Band gap: theory against experiment

ZrGe2 (Cmcm): calculated: DFT (LDA) 0.00 eV; DFT-r2SCAN 0.00 eV; DFT-PBE 0.00 eV; LDA (VWN) 0.00 eV; DFT-HSE06 0.00 eV; rSCAN 0.00 eV; BEEF-vdW 0.00 eV; r2SCAN+rVV10 0.00 eV | measured: 0 eV (oC12 (ZrSi2), a metal, no gap)
alpha-Zn3P2 (P42/nmc): calculated: DFT-PBEsol 0.24 eV; DFT-PBE 0.31 eV; DFT (LDA) 0.20 eV; GW (G0W0 from r2SCAN) 0.99 eV; mBJ 1.31 eV; r2SCAN+rVV10 0.67 eV; DFT-HSE06 1.17 eV; DFT-r2SCAN 0.68 eV | measured: 1.5 eV; 1.51 eV (300 K)
Sr2ZnGe2O7 melilite: calculated: DFT-HSE06 5.03 eV; GW (G0W0 from r2SCAN) 6.07 eV; r2SCAN+rVV10 3.67 eV; DFT-r2SCAN 3.77 eV; r2SCANh 4.74 eV; G0W0 from r2SCAN 6.09 eV; an optimally tuned hybrid with spin-orbit coupling 6.31 eV; HSE06 with spin-orbit coupling 5.02 eV | measured: 4.31 eV (powder, 295 K, diffuse reflectance)
HfRe2 (P63/mmc): calculated: rev-vdW-DF2 0.00 eV; vdW-DF-C09 0.00 eV; rSCAN 0.00 eV; DFT-PBE 0.00 eV; optB88-vdW 0.00 eV; DFT-r2SCAN 0.00 eV; DFT (LDA) 0.00 eV; DFT-PBEsol 0.00 eV | measured: 0 eV (a metal, no gap)